Computed values

We ran vdW-DF3-opt2 on monoclinic NaBaBO₃ [C2/m, no. 12] and found that its atomic volume is 13.4 Å³/atom. In the lab, NaBaBO3 (C2/m) shows a volume of 13.51 Å³/atom (diffraction). We ran r²SCAN on a neutral vacant Zn site (site 2 of 3) in orthorhombic BaPtZn₄ [Pmma, no. 51] (supercell of 24 atoms) and found that its D(E) averaged from about 0.4 eV below to about 0.4 eV above EF is 0.446 states/eV per atom.